CH6N2 (P21/c): theory against experiment

Volume: lab: 8.02 Å³/atom (diffraction) | calculated: r²SCAN+rVV10 7.37 Å³/atom